Calculated properties

Na2HI (space group Cmcm) by HSE06 → calculated direct band gap 4.61 eV, calculated electronic band gap Eg with SOC included 4.40 eV
TlInTeO6 (space group P321) by HSE06 → calculated direct band gap 1.96 eV, calculated electronic band gap Eg with SOC included 1.96 eV
(001)-oriented VSi2 surface (space group I4/mmm) by r2SCAN → surface energy γ 2.05 J m⁻²
(10-13)-oriented CuBe2AlO4 surface (space group P-3m1) by r2SCAN+U → surface energy γ 1.61 J m⁻²
ordered Hg0.5Zn0.5Te0.25Se0.75 (space group C2) by r2SCAN+rVV10 → mass density 6.94 g/cc, formation energy ΔEcp relative to the most competing phases 47 meV atom⁻¹, cohesive energy Ec 2.40 eV atom⁻¹
ordered MgW0.5Mo0.5N2 (space group Pbcm) by r2SCAN → calculated VBM–CBM gap 0.98 eV
Si5O4N4 (space group Pmn21) by r2SCAN → mass density 2.50 g/cc, formation energy ΔEcp relative to the most competing phases 42 meV atom⁻¹, cohesive energy Ec 6.21 eV atom⁻¹
wurtzite-kesterite Ag2ZnSnS4 by HSE06 → calculated direct band gap 1.77 eV, calculated electronic band gap Eg with SOC included 1.76 eV
Y2Zr2O7 (space group Fd-3m), (211) surface, against: GaAs by band alignment (HSE06, as a correction to r2SCAN) (remark: a learned potential puts a cut that couldn't be used 0.30 J/m² lower) → ΔEc relative to GaAs (HSE06) 2.53 eV, hole barrier height Φh from GaAs (HSE06) 0.53 eV, HSE06 barrier min(Φe, Φh) for injection from GaAs at the most stable surface 0.53 eV
CuHgAlTe3 (space group C222_1) by HSE06 with spin-orbit coupling → offset of the lowest direct bandgap above the fundamental bandgap (HSE06 hybrid functional with spin–orbit interaction) 0.00 eV, spin–orbit lowering of the HSE06 gap Eg 0.24 eV
CaZrN2 (space group C2/c) by r2SCAN → mass density 5.01 g/cc, formation energy ΔEcp relative to the most competing phases 40 meV atom⁻¹, cohesive energy Ec 6.07 eV atom⁻¹
Pd3Pt3BeTe2 (space group P-62m) by r2SCAN → B0 141 GPa
Na13Nb4O17 (space group P-1) by r2SCAN → formation energy per atom -2.35 eV atom⁻¹
Li7CuSi4O12 (space group P1), (100) surface by r2SCAN → surface energy γ 0.63 J m⁻²
Mg2Hf2C (space group P-3m1) by r2SCAN → modulus of elasticity in shear 55 GPa, Young's modulus of elasticity 135 GPa
normal spinel Mg2TiO4 by DD-r2SCANH → calculated VBM–CBM gap 7.74 eV
Zr2SnGe2Te (space group Cmcm) by r2SCAN → mass density 7.39 g/cc, cohesive energy Ec 4.75 eV atom⁻¹, density of states at the Fermi level 0.244 per eV per atom
Ca5Mg4N6 (space group C2/m) by r2SCAN → r2SCAN-calculated ε_inf 5.41
K12(AsO5)(AsO4)3 (space group P1) by HSE06 → calculated direct band gap 4.99 eV, calculated electronic band gap Eg with SOC included 4.99 eV
CoP (space group P2_1/c) by r2SCAN → formation energy per atom -0.45 eV atom⁻¹; vs experiment: CoP (rhomb, Pnma): formation enthalpy -125.5 kJ/mol, or -0.6504 eV/atom (298 K)
ZrZnGa22As24 (space group I-4m2) by r2SCAN → formation energy per atom -0.44 eV atom⁻¹
LiHTeO4 (space group Pc) by r2SCAN+rVV10 → mass density 4.48 g/cc, formation energy ΔEcp relative to the most competing phases 34 meV atom⁻¹, cohesive energy Ec 3.90 eV atom⁻¹
Sc6Ti21C26 (space group Fm-3m) by r2SCAN (remark: the magnetic order is undecided) → largest atomic magnetic moment 0.03 Bohr magnetons, saturation magnetic polarisation Js 0.02 T, abs((N_↑ − N_↓)/(N_↑ + N_↓)) at EF 3 %
ZrTe2O8 (space group C2/c) by r2SCAN → volume 13.1 Å3/atom
Nb3Rh4Sb4 (space group P-43m) by r2SCAN → volume 21.2 Å3/atom
ordered BeSe0.25S0.75 (space group P-43m) by r2SCAN+rVV10 → formation energy per atom -1.15 eV atom⁻¹
(CO2)(TeF6) (space group R-3), (10-11) facet by r2SCAN+rVV10 → surface energy γ 0.10 J m⁻²
K3WO5 (space group Pnma) by r2SCAN+U → largest atomic magnetic moment 0.88 Bohr magnetons, saturation magnetic polarisation Js 0.00 T, energy by which FM order is favored over the best competing order -76 meV per magnetic atom
LaYSe2F2 (space group R-3m) by HSE06 → calculated direct band gap 3.85 eV, calculated electronic band gap Eg with SOC included 2.84 eV
Hg2GeTe4 (space group I-4) by G0W0 with spin-orbit coupling → calculated VBM–CBM gap 0.60 eV; vs experiment: band gap 0.4 eV (polycrystal, Goldsmid-Sharp estimate from the measured Seebeck maximum)
(110)-oriented ordered RhIn0.5Al0.5 surface (space group P4/mmm) by r2SCAN (remark: on (110), with the saddle 0.61 eV below the gas) → DFT-r2SCAN reaction barrier for H2 dissociation starting from the free molecule and clean surface 0 eV
TiWO5 (space group C2/m) by r2SCAN+U → calculated VBM–CBM gap 2.40 eV